## WScAs2 (space group P-6m2), at 7.5 GPa
optB88-vdW results
calculated E_gap: 0.00 eV

## ordered AlP0.5As0.5 (space group Pm), +1.6% uniaxial strain along [010]
HSE06@PBE results
calculated E_gap: 1.99 eV

## TaSc (space group P4/mmm)
r2SCAN results
calculated E_gap: 0.00 eV

## NaClF2 (space group R-3m)
HSE06@PBE results
calculated E_gap: 4.80 eV

## WS2, ultrathin sheet
revPBE results
calculated E_gap: 1.77 eV

## Ti2LaKO6 (space group Amm2), on the lattice of KLaZr2O6
PBE0 results
calculated E_gap: 4.54 eV

## TlCu2Se2 (space group I4/mmm), on the lattice of Cu2TlTe2
r2SCAN results
calculated E_gap: 0.00 eV

## Pb2ZrTiO6 (space group Pmm2), +2.25% shear strain between [100] and [001]
PBE results
calculated E_gap: 2.48 eV

## ordered Ge0.75Si0.25O2 (space group Pmm2)
HSE06+D3(BJ) results
calculated E_gap: 4.36 eV

## ordered Ba0.5Ca0.5Sb2 (space group Pm), +1.6% biaxial strain in the (001) plane, other dimensions held
r2SCAN results
calculated E_gap: 0.00 eV

## hexagonal Ta2N (space group P-31m), +2.4% uniaxial strain along [0001]
AM05 results
calculated E_gap: 0.00 eV
experimental value: unstrained Ta2N (hexagonal, P63/mmc): band gap = 0 eV (metallic, no gap)

## BaPt2 (space group Fd-3m)
PBEsol results
calculated E_gap: 0.00 eV

## Zr2Ba2N3F3 (space group P-4m2)
PBEsol results
calculated E_gap: 1.66 eV

## Ba2HfZrO6 (space group Fm-3m)
r2SCAN results
calculated E_gap: 3.90 eV

## ε-SnAg3
PW91 results
calculated E_gap: 0.00 eV
experimental value: band gap = 0 eV (a metal, no gap)

## TaCrO4 (space group Pmn21), no spin
vdW-DF-C09 results
calculated E_gap: 0.00 eV
experimental value: TaCrO4 (alloy, P42/mnm): band gap = 2.82 eV (UV-vis diffuse reflectance)

## Li7BiO6 (space group R3), on the lattice of Li7TaO6
HSEsol results
calculated E_gap: 3.82 eV

## Ti2ZrPb3O9 (space group Pm), +1.6% biaxial strain in the (010) plane, other dimensions held
PBE results
calculated E_gap: 2.20 eV

## Al3PN2 (space group Cmc21)
HSE06@PBE results
calculated E_gap: 3.41 eV

## NbTaLi2O6 (space group Fm-3m)
HSE03 results
calculated E_gap: 3.07 eV

## AlGa5N6 (space group R3), -1.6% biaxial strain in the (0001) plane
HSE06@PBE results
calculated E_gap: 3.66 eV

## Ga2AlBP4 (space group Pm), -4.5% biaxial strain in the (001) plane, other dimensions held
RPBE+D3 results
calculated E_gap: 0.27 eV

## ordered W0.5Mo0.5Se2, ultrathin sheet
HSE06@PBE results
calculated E_gap: 2.00 eV

## FeTlCs2F6 (space group Fm-3m)
HSE06 results
calculated E_gap: 3.52 eV

## ordered Zr0.75Hf0.25O2 (space group P-4m2), +3% biaxial strain in the (110) plane
HSE06@PBE results
calculated E_gap: 6.05 eV

## PbAg2P2O7 (space group P-1), -2% uniaxial strain along [100]
PBEsol results
calculated E_gap: 2.06 eV

## ordered Mg0.5Hg0.5S (space group P-4m2)
PBE+D3(BJ) results
calculated E_gap: 1.15 eV

## Mo3S4Te2, ultrathin sheet, -0.8% uniaxial strain along a shortest lattice vector
PBE0@PBE results
calculated E_gap: 2.73 eV

## ordered Cd0.5Zn0.5O (space group P3m1), at 5 GPa
LDA results
calculated E_gap: 0.00 eV

## cubic perovskite CdKF3
GW (G0W0 from PBE) results
calculated E_gap: 6.16 eV

## willemite-II Si3N4 (space group I-43d)
PBE results
calculated E_gap: 4.03 eV
experimental value: Si3N4 (amorphous): band gap = 4.8 eV (photoelectron spectroscopy)

## Na3Cl2I (space group P-3m1), +1.6% biaxial strain in the (0001) plane
HSE06@PBE results
calculated E_gap: 3.94 eV